DFT results

monoclinic Sc2Ti2O7 (space group No. 12); r2SCAN meta-GGA; formation energy: -3.58 eV/atom
HfNiPb (space group F-43m), no spin; r2SCAN meta-GGA; formation energy: -0.40 eV/atom
SbS (space group P21/c); r2SCAN+rVV10; formation energy: -0.22 eV/atom
triclinic DyCuW2O8 (space group No. 2); r2SCAN meta-GGA; formation energy: -2.47 eV/atom
hexagonal LaCo3Ga2 (space group No. 191); r2SCAN meta-GGA; formation energy: -0.25 eV/atom
NaBiSe2 (space group R-3m); r2SCAN meta-GGA; formation energy: -0.85 eV/atom
tetragonal Ag16Mg7SnGe8O32 (space group No. 82); r2SCAN meta-GGA; formation energy: -1.42 eV/atom
Nb2MoO8 (space group P1); HSE06 hybrid DFT; formation energy: -2.44 eV/atom
monoclinic sodium hexatitanate (Na2Ti6O13) (space group No. 12); r2SCAN meta-GGA; formation energy: -3.16 eV/atom [experiment: formation enthalpy = -6320 kJ/mol (powder, 298.15 K, hydrofluoric acid solution calorimetry)]
orthorhombic LaSnO (space group No. 63); r2SCAN meta-GGA; formation energy: -2.31 eV/atom
MgAgAs-type TmAuSn; r2SCAN meta-GGA; formation energy: -0.96 eV/atom
HfCoGe (space group Pnma); r2SCAN meta-GGA; formation energy: -0.64 eV/atom